Simulation summary

r²SCAN+U gives V2Mn2Cs2O9 in No. 166 a maximum local magnetic moment of 3.08 μB and a magnetic polarization J of 0.00 T.
r²SCAN+rVV10 predicts that VTiAgSe4 in No. 10 has a maximum local magnetic moment of 1.83 μB, a magnetic polarization J of 0.16 T, an absolute spin polarisation at the Fermi level of 90 % and an energy gain of the FM state over the most stable alternative spin configuration of 5 meV per magnetic atom.
DFT-PBE predicts that RhVP in No. 62 has a maximum local magnetic moment of 0.79 μB, a magnetic polarization J of 0.00 T, an absolute spin polarisation at the Fermi level of 0.0 % and an energy gain of the FM state over the most stable alternative spin configuration of -4 meV per magnetic atom.
r²SCAN+rVV10 gives ThMnI6 in No. 146 a maximum local magnetic moment of 4.55 μB, a magnetic polarization J of 0.00 T and an energy gain of the FM state over the most stable alternative spin configuration of -1 meV per magnetic atom.
r²SCAN+U predicts that CoLiF4 in No. 14 has a maximum local magnetic moment of 3.09 μB, a magnetic polarization J of 0.00 T and an energy gain of the FM state over the most stable alternative spin configuration of -28 meV per magnetic atom. When CoLiF4 (P21/c) is measured, the ordered moment is 3.62 μB (for Co, at 2 K, by neutron diffraction, on a powder).
DFT (r2SCAN) predicts that Co17La2 in No. 166 has a maximum local magnetic moment of 1.97 μB, a magnetic polarization J of 1.33 T, an absolute spin polarisation at the Fermi level of 69 % and an energy gain of the FM state over the most stable alternative spin configuration of 92 meV per magnetic atom.
r²SCAN+rVV10 gives mitscherlichite (K2CuCl4·2H2O) (remark: the magnetic order is undecided) a maximum local magnetic moment of 0.67 μB and a magnetic polarization J of 0.06 T.
r²SCAN+U predicts that La2Ga2VO7F in P4bm has a maximum local magnetic moment of 1.46 μB, a magnetic polarization J of 0.00 T and an energy gain of the FM state over the most stable alternative spin configuration of -2.2 meV per magnetic atom.
DFT (r2SCAN) predicts that ScWF6 in Fm-3m has a maximum local magnetic moment of 1.44 μB, a magnetic polarization J of 0.00 T and an energy gain of the FM state over the most stable alternative spin configuration of -11 meV per magnetic atom.
r²SCAN+U predicts that Ni2MgK3F9 in No. 123 has a maximum local magnetic moment of 1.74 μB, a magnetic polarization J of 0.00 T and an energy gain of the FM state over the most stable alternative spin configuration of -61 meV per magnetic atom.
r²SCAN+rVV10 gives FeHfTe in P-3m1 (remark: the magnetic order is undecided) a maximum local magnetic moment of 2.45 μB, a magnetic polarization J of 0.00 T, an absolute spin polarisation at the Fermi level of 0.0 % and an energy gain of the FM state over the most stable alternative spin configuration of -3 meV per magnetic atom.
r²SCAN+rVV10 gives ReTlOCl5 in No. 5 a maximum local magnetic moment of 0.29 μB, a magnetic polarization J of 0.00 T and an energy gain of the FM state over the most stable alternative spin configuration of -11.9 meV per magnetic atom.
DFT (r2SCAN) gives ScVO4B in No. 62 a maximum local magnetic moment of 2.15 μB, a magnetic polarization J of 0.00 T and an energy gain of the FM state over the most stable alternative spin configuration of -34.7 meV per magnetic atom.
r²SCAN+U predicts that Sr2VO4 in I4/mmm has a maximum local magnetic moment of 0.77 μB, a magnetic polarization J of 0.00 T and an energy gain of the FM state over the most stable alternative spin configuration of -9 meV per magnetic atom.
DFT (r2SCAN) predicts that CuNiCe in No. 62 has a maximum local magnetic moment of 0.46 μB, a magnetic polarization J of 0.13 T, an absolute spin polarisation at the Fermi level of 28 % and an energy gain of the FM state over the most stable alternative spin configuration of 6 meV per magnetic atom.
DFT-PBE gives FeBaSb2 in No. 129 a maximum local magnetic moment of 2.56 μB, a magnetic polarization J of 0.00 T, an absolute spin polarisation at the Fermi level of 0.0 % and an energy gain of the FM state over the most stable alternative spin configuration of -232 meV per magnetic atom.
DFT (r2SCAN) predicts that Ir2Na4K2O7 in No. 12 has a maximum local magnetic moment of 1.03 μB, a magnetic polarization J of 0.00 T and an energy gain of the FM state over the most stable alternative spin configuration of -157.5 meV per magnetic atom.
hybrid DFT (HSE06) gives Ag2LiF4 in No. 82 a maximum local magnetic moment of 0.57 μB and a magnetic polarization J of 0.00 T.
DFT (r2SCAN) predicts that Bi3Ni2CoSc3 in No. 44 has a maximum local magnetic moment of 0.96 μB, a magnetic polarization J of 0.00 T, an absolute spin polarisation at the Fermi level of 0.0 % and an energy gain of the FM state over the most stable alternative spin configuration of -4 meV per magnetic atom.
DFT (r2SCAN) predicts that Cr2MnN2 in No. 139 has a maximum local magnetic moment of 3.15 μB, a magnetic polarization J of 0.00 T and an absolute spin polarisation at the Fermi level of 0.0 %.
DFT-PBE gives VMnRb2F6 in No. 225 a maximum local magnetic moment of 4.16 μB, a magnetic polarization J of 0.15 T and an energy gain of the FM state over the most stable alternative spin configuration of -27 meV per magnetic atom.
r²SCAN+U gives Mo2VAlO6 in No. 155 a maximum local magnetic moment of 1.68 μB, a magnetic polarization J of 0.00 T and an energy gain of the FM state over the most stable alternative spin configuration of -256 meV per magnetic atom.
DFT (r2SCAN) predicts that K3NaRu2O8 in P-3m1 has a maximum local magnetic moment of 0.79 μB and a magnetic polarization J of 0.00 T.
DFT-PBE predicts that CdRuPu2 in No. 123 has a maximum local magnetic moment of 5.42 μB, a magnetic polarization J of 0.58 T, an absolute spin polarisation at the Fermi level of 45 % and an energy gain of the FM state over the most stable alternative spin configuration of -13 meV per magnetic atom.